We ran PET-OMat-S+D3(BJ) (machine-learned potential) on WMo3S6Se2 (Pm) (-0.5% uniaxial deformation along [010]) and found that its volume is 18 Å³/atom.
When Li2MnV3O8 (R3m) (under a pressure of 2 GPa, starting symmetry R3m) is calculated with AM05, the largest spin moment on one atom is 4.125 μB.
We ran DFT-PBE on L12 Pt3Fe (Pm-3m) (remark: not the ground state) and found that its bulk modulus is 231 GPa.
We ran DFT-PBEsol on LaPd2 (P6/mmm) ((0001) in-plane biaxial strain of -2%) and found that its lattice constant a is 4.394 Å, its lattice constant c is 3.851 Å, its density is 9.071 g/cm³, its mean distance to the nearest neighbour is 2.753 Å, its shortest distance from La to its first shell of neighbours is 3.185 Å and its longest distance from La to its first shell of neighbours is 3.185 Å.
When GaAlNAs (R3m) (+1% uniaxial strain along [0001]) is calculated with PET-MAD-S 1.6 (machine-learned potential), the volume is 16 Å³/atom.
When HfSi2CGe2 (P3m1) is calculated with PET-MAD-S 1.6 (machine-learned potential) (remark: without LO-TO splitting), the top optical phonon is 694 cm-1.
We ran DFT-HSE06 on zinc-blende aluminum nitride (at 3 GPa) and found that its theoretical band gap is 4.6 eV. In experiments on AlN (zincblende, F-43m) at ambient pressure, the band gap is 5.4 eV (0 K).
When L21 Cu2NiSn is calculated with optB88-vdW, the volume is 14 Å³/atom. Experimentally, it has a volume of 13.26 Å³/atom (diffraction).
When Ba2LaTaO6 (Pmm2) (at 4 GPa) is calculated with DFT-PBEsol, the mean electronic relative permittivity is 4.408 and the long-wavelength refractive index (mean over directions) is 2.100.
We ran r2SCAN+rVV10 on wurtzite magnesium telluride (uniaxial ε_[1-100] = +3%, ε⊥ = 0) and found that its theoretical band gap is 2.9 eV. As measured, unstrained MgTe (β, wurtzite, P63mc) has a band gap of 3.49 eV (direct).
When CsCl-type MnZn ((001) in-plane biaxial strain of +1.6%) is calculated with RPBE, the density of states within about 0.4 eV of the Fermi level is 0.552 states/eV per atom, the largest spin moment on one atom is 3.743 μB, the energy relative to the unstrained cell is 0.065 meV/atom and the mean in-plane stress, positive in tension is 0.451 GPa. Experimentally, unstrained Mn0.50Zn0.50 (alloy, β1, CsCl type, Pm-3m) has an ordered moment of 3.4 μB (for Mn, canted, total Mn moment, neutron diffraction).
When a sheet of ZrSnSe4 (in-plane strain: +2.4%, biaxial) is calculated with RPBE, the work function is 6.0 eV.